| formula | symmetry | case | measured | method | remark | result |
|---|---|---|---|---|---|---|
| CdSe | No. 225 | +2% isotropic strain within the (001) plane | unstrained CdSe (hexagonal, P63mc): band gap = 1.7 eV | hybrid DFT (HSE06) | doubtful | calculated E<sub>g</sub> (direct) 1.766 eV |
| CsLiSO<sub>4</sub> | No. 216 | - | - | SCAN0 | - | calculated E<sub>g</sub> (direct) 8.090 eV |
| Pb<sub>2</sub>AlTaO<sub>6</sub> | No. 225 | -1% isotropic strain within the (001) plane | - | hybrid DFT (HSE06) | - | calculated E<sub>g</sub> (direct) 3.676 eV; strain energy 2.518 meV/atom; mean in-plane normal stress in the tension-positive convention -3.150 GPa |
| BaAg<sub>2</sub>SnS<sub>2</sub>Se<sub>2</sub> | No. 5 | +2% biaxial (001) strain at constant perpendicular cell length | - | hybrid DFT (HSE06) | - | calculated E<sub>g</sub> (direct) 1.844 eV; strain energy 4.380 meV/atom; mean in-plane normal stress in the tension-positive convention 1.204 GPa |
| Rb<sub>2</sub>NaRhI<sub>4</sub>Br<sub>2</sub> | No. 12 | 2 GPa | - | HISS | - | calculated E<sub>g</sub> (direct) 2.607 eV |
| GaAlB<sub>2</sub>As<sub>4</sub> | No. 8 | fixed GaAlB<sub>2</sub>P<sub>4</sub> cell | - | TPSSh | - | calculated E<sub>g</sub> (direct) 1.273 eV |
| CdHfN<sub>2</sub> | No. 141 | - | - | DD-r²SCANH | - | calculated E<sub>g</sub> (direct) 2.813 eV |
| vacancy-ordered double perovskite Cs<sub>2</sub>PbCl<sub>6</sub> | - | fixed Cs<sub>2</sub>GeCl<sub>6</sub> cell | - | DFT (PBEsol) | - | calculated E<sub>g</sub> (direct) 1.176 eV |
| Ba2SrZnS4 | P2/m | - | - | DD-r²SCANH | - | calculated E<sub>g</sub> (direct) 3.188 eV |
| SrBi<sub>2</sub>S<sub>4</sub> | No. 166 | - | - | rVV10 | - | calculated E<sub>g</sub> (direct) 0.869 eV |
| MgZnSSe | P63mc | - | - | hybrid DFT (HSE06) | - | calculated E<sub>g</sub> (direct) 3.110 eV |
| PH<sub>2</sub>F<sub>3</sub> | No. 63 | 1.5 GPa | - | HSE06+D3 | - | calculated E<sub>g</sub> (direct) 8.479 eV |
| InGa<sub>4</sub>PAs<sub>4</sub> | No. 160 | +0.75% isotropic strain within the (0001) plane | - | DD-RSH-CAM | - | calculated E<sub>g</sub> (direct) 0.847 eV |
| HgZnCdSe<sub>3</sub> | No. 9 | -2% [010] uniaxial strain | - | r²SCAN+D3(BJ)-ATM | - | calculated E<sub>g</sub> (direct) 0.620 eV |
| CsKBe2Br6 | Cm | +0.75% biaxial strain in the (100) plane | - | hybrid DFT (HSE06) | - | calculated E<sub>g</sub> (direct) 5.735 eV |
| GaAlO<sub>3</sub> | No. 160 | 2 GPa | GaAlO3 (alloy, R-3c): band gap = 6.45 eV (film, XPS energy-loss onset) | r²SCAN+D3(BJ) | - | calculated E<sub>g</sub> (direct) 3.537 eV |